{"compound": "Al3 Ba1 Ga2 Sr2", "space_group": "P6₃/mmc", "method": "r2SCAN meta-GGA", "reflectance (450 nm) [%]": 50, "reflectance (550 nm) [%]": 55, "reflectance (633 nm) [%]": 55, "reflectance (650 nm) [%]": 55}
{"compound": "C₁₁H₁₁NO₄", "space_group": "P2₁", "method": "r2SCAN+rVV10", "hole mass (along b) [m_e]": 7.8, "hole mass (at 5° from a) [m_e]": 8.1, "hole mass (at 5° from the normal to the ab plane) [m_e]": 21}
{"compound": "Ga1 La1 Rh2 Sb1", "space_group": "P4/nmm", "method": "r2SCAN meta-GGA", "volume [Å³ per atom]": 20}
{"compound": "Cu1 Hf4 Mn1 P2", "space_group": "Pm", "method": "r2SCAN meta-GGA", "volume [Å³ per atom]": 17}
{"compound": "Fe₂Mo₂O₇(SeO₃)₂·H₂O", "space_group": "C2/c", "method": "HSE06 hybrid DFT", "calculated band gap [eV]": 3.5}
{"compound": "Mg1 Ru1 Sb1", "space_group": "P4/nmm", "method": "r2SCAN meta-GGA", "states at Fermi level with spin-orbit coupling [per eV per atom]": 0.61}
{"compound": "Ca1 Ni4 Sc1", "space_group": "F-43m", "method": "r2SCAN meta-GGA", "shear modulus [GPa]": 47.1, "Young's modulus [GPa]": 126, "Poisson ratio": 0.34, "density [g/cm³]": 6.26, "hydrostatic bulk modulus [GPa]": 127, "universal anisotropy index": 0.30}
{"compound": "Bi2 Ni1 O6 Ti1", "space_group": "P2₁/c", "method": "r2SCAN+U", "elastic constant (C46) [GPa]": 1.2}
{"compound": "sarcopside Fe₃(PO₄)₂", "space_group": "P2₁/c", "method": "r2SCAN+U shifted to the HSE06 gap", "refractive index at long wavelengths": 1.74, "electronic permittivity": 3.02, "refractive index at 589 nm": 1.76, "birefringence at long wavelengths": 0.034, "birefringence at 589 nm": 0.035, "Abbe number": 48, "expt.": "refractive index = 1.675 (sarcopside, at 589 nm, least principal value, natural mineral)"}
{"compound": "perovskite SmRhO₃", "method": "r2SCAN meta-GGA", "volume [Å³ per atom]": 12, "expt.": "volume = 11.81 Å³/atom (294 K, diffraction)"}
{"compound": "PaCoAu", "space_group": "Cmcm", "method": "r2SCAN meta-GGA", "mean Bader basin volume (Pa) [Å³]": 19.7, "mean Bader basin volume (Co) [Å³]": 13.8, "mean Bader basin volume (Au) [Å³]": 20.9}
{"compound": "Ca3Cu6Zn2", "space_group": "Im-3m", "method": "r2SCAN meta-GGA", "permittivity at 633 nm (ε1)": -10, "permittivity at 633 nm (ε2)": 9.0}
{"compound": "I3 In1 Li1 Tl1", "space_group": "P2₁/m", "method": "r2SCAN+rVV10", "calculated least direct gap with spin-orbit coupling [eV]": 2.30}
{"compound": "I2 Os1 Th2", "space_group": "R-3m", "system": "189Os Mössbauer parameters", "method": "r2SCAN+rVV10", "isomer shift against a source of ¹⁸⁹Ir (Os) [mm/s]": -3.35}
{"compound": "La2 Mo3 O12", "space_group": "C2/c", "method": "r2SCAN + spin-orbit coupling", "valence spin splitting [meV]": 0.00, "valence spin splitting coefficient α [eV Å]": 0.00, "conduction spin splitting [meV]": 0.00, "conduction spin splitting coefficient α [eV Å]": 0.00}
{"compound": "Cu4 Ge4 Tb3", "space_group": "Immm", "method": "r2SCAN meta-GGA", "elastic constant (C11) [GPa]": 209, "elastic constant (C12) [GPa]": 72.9, "elastic constant (C13) [GPa]": 53.9, "elastic constant (C22) [GPa]": 186, "elastic constant (C23) [GPa]": 53.1, "elastic constant (C33) [GPa]": 216}
{"compound": "Ge2 Y3 Zn9", "space_group": "Immm", "method": "r2SCAN meta-GGA", "resistivity times mean free path along worst axis [×10⁻¹⁶ Ω m²]": 26.4}
{"compound": "Cs3 Hf1 S8 Y3", "space_group": "R-3m", "method": "r2SCAN + spin-orbit coupling", "valence spin splitting [meV]": 0.00, "valence spin splitting coefficient α [eV Å]": 0.00, "conduction spin splitting [meV]": 0.00, "conduction spin splitting coefficient α [eV Å]": 0.00}
{"compound": "Zr9Co2P4", "space_group": "P4/mbm", "method": "r2SCAN meta-GGA", "remark": "metallic, and in good metals electrons carry most of the heat", "bulk over shear modulus": 1.65, "longitudinal sound speed [km/s]": 6.26, "transverse sound speed [km/s]": 3.62, "mean sound speed [km/s]": 4.02, "Debye temperature [K]": 458, "minimum lattice thermal conductivity [W/(m K)]": 1.1}
{"compound": "Ac1 I1 O6 Zn1", "space_group": "P312", "method": "r2SCAN meta-GGA", "mean Bader charge (Zn) [e]": 1.39, "mean Bader charge (Ac) [e]": 2.44, "mean Bader charge (I) [e]": 3.66, "mean Bader charge (O) [e]": -1.25}
{"compound": "Al1 O4 W1", "space_group": "P2₁/c", "method": "r2SCAN+U", "Curie Weiss temperature [K]": -22}
{"compound": "La2MgIr4Sn3", "space_group": "P-4m2", "method": "r2SCAN meta-GGA", "field gradient Vzz (La) [×10²¹ V/m²]": 4.81, "field gradient's asymmetry (La)": 0.86, "quadrupole coupling size (La) [MHz]": 23.9, "highest NQR line (La) [MHz]": 4.72, "field gradient Vzz (Mg) [×10²¹ V/m²]": 0.20, "field gradient's asymmetry (Mg)": 0.00}
{"compound": "Ga2 Sn1 Zn2", "space_group": "I4/mmm", "method": "r2SCAN meta-GGA", "mean Bader basin volume (Zn) [Å³]": 16.2, "mean Bader basin volume (Ga) [Å³]": 17.9, "mean Bader basin volume (Sn) [Å³]": 25.4}
{"compound": "orthorhombic NH₃BH₃", "method": "r2SCAN+rVV10", "electron density of states mass [m_e]": 2.5, "effective density of conduction states at 300 K [per cm³]": 9.8e+19, "distance to the next conduction band [eV]": 0.00, "hole mass [m_e]": 2.1, "hole density of states mass [m_e]": 2.1, "effective density of valence states at 300 K [per cm³]": 7.9e+19}